[DFT-PBEsol] ScPd in Pm-3m: lattice constant a = 3.266 Å [experiment: a = 3.282 Å (CsCl type)]
[HSEsol] cubanite (CuFe2S3) in Pnma: lattice constant a = 6.221 Å, lattice constant b = 11.063 Å, lattice constant c = 6.449 Å [experiment: a = 6.231, b = 11.117, c = 6.467 Å (single crystal, 293 K, single-crystal X-ray diffraction, on the paper's own axes)]
[DFT-PBEsol] RbCuZrS3 in Cmcm: lattice constant a = 3.716 Å, lattice constant b = 14.581 Å, lattice constant c = 9.697 Å [experiment: a = 3.76 Å (single crystal, 293 K, single-crystal X-ray diffraction, on the paper's own axes)]
[optB86b-vdW] TmPO4 in I4_1/amd: lattice constant a = 6.821 Å, lattice constant c = 5.978 Å [experiment: a = 6.83, c = 5.98 Å (xenotime, single crystal, single-crystal X-ray diffraction)]
[r2SCANh] BaIn2O4 in P21/c: lattice constant a = 10.395 Å, lattice constant b = 5.829 Å, lattice constant c = 14.442 Å, cell angle β = 110.13 degrees
[DFT (r2SCAN)] cubic Gd2O3: lattice constant a = 10.801 Å [experiment: a = 10.817 Å (bixbyite)]
[rVV10] Sr2ZnSn2OS6 in P-421m: lattice constant a = 9.753 Å, lattice constant c = 6.386 Å [experiment: a = 9.664, c = 6.33 Å (tetragonal)]
[HSE06+D3] In4(P2S6)3 in P2_1/c: lattice constant a = 6.685 Å, lattice constant b = 10.429 Å, lattice constant c = 18.030 Å, cell angle β = 107.66 degrees
[BEEF-vdW] BeI2 in I4_1/acd: lattice constant a = 12.978 Å, lattice constant c = 21.245 Å [experiment: a = 12.19, c = 21.325 Å (diffraction)]
[DFT-PBE] CsGdZnTe3 in Cmcm: lattice constant a = 4.471 Å, lattice constant b = 17.322 Å, lattice constant c = 11.839 Å [experiment: a = 4.416, b = 16.715, c = 11.699 Å (153 K, diffraction, on the paper's own axes)]
[DFT (r2SCAN)] LaAuSb2 in P4/nmm: lattice constant a = 4.454 Å, lattice constant c = 10.689 Å [experiment: a = 4.434, c = 10.472 Å (tetragonal ZrCuSi2 type, powder XRD)]
[r2SCAN+D4] cubic spinel CdIn2O4: lattice constant a = 9.178 Å [experiment: a = 9.115 Å (spinel)]
[DFT-PBE] La3LuSe6 in Pnnm: lattice constant a = 14.773 Å, lattice constant b = 17.792 Å [experiment: a = 14.62, b = 17.574, c = 4.154 Å (193 K, diffraction, on the paper's own axes)]
[DFT-PBE] spinel FeCr2O4: lattice constant a = 8.380 Å [experiment: a = 8.378 Å (powder)]
[DFT (r2SCAN)] GaCl3 in C2/m: lattice constant a = 12.374 Å, lattice constant b = 6.953 Å, lattice constant c = 7.181 Å, cell angle β = 126.42 degrees
[r2SCANh] rhombohedral Bi2Se3 in R-3m: lattice constant a = 4.154 Å, lattice constant c = 30.193 Å [experiment: a = 4.15, c = 28.65 Å (Bi2Te3 type)]
[DFT-PBE] zinc-blende BeS in F-43m: lattice constant a = 4.881 Å [experiment: a = 4.86 Å (sphalerite, powder)]
[r2SCAN+D4] KTaO3 in Pm-3m: lattice constant a = 3.985 Å [experiment: a = 3.989 Å (single crystal)]
[revTPSS] B2 PdAl: lattice constant a = 3.045 Å [experiment: a = 3.053 Å (B2, high-temperature phase, 560-700 C)]
[LAK] Ba2InSbSe5 in Cmc2_1: lattice constant a = 4.377 Å, lattice constant b = 19.615 Å, lattice constant c = 13.474 Å [experiment: a = 4.305, b = 18.968, c = 13.034 Å (153 K, diffraction, on the paper's own axes)]
[HSEsol] Ba3Ho2P4S16 in Pbcn: lattice constant a = 18.974 Å, lattice constant b = 10.213 Å, lattice constant c = 12.518 Å [experiment: a = 19.088, b = 10.248, c = 12.565 Å (293 K, diffraction, on the paper's own axes)]
[BEEF-vdW] NdB4 in P4/mbm: lattice constant a = 7.237 Å, lattice constant c = 4.123 Å [experiment: a = 7.225, c = 4.103 Å (UB4 type)]
[DFT (LDA)] Ba2YInTe5 in Cmc2_1: lattice constant a = 4.465 Å, lattice constant b = 19.747 Å, lattice constant c = 13.778 Å [experiment: a = 4.514, b = 20.087, c = 14.093 Å (153 K, X-ray diffraction, on the paper's own axes)]
[r2SCANh] GdRh2Si2 in I4/mmm: lattice constant a = 4.041 Å, lattice constant c = 9.990 Å [experiment: a = 4.042, c = 9.986 Å (ThCr2Si2-type tetragonal, powder X-ray diffraction)]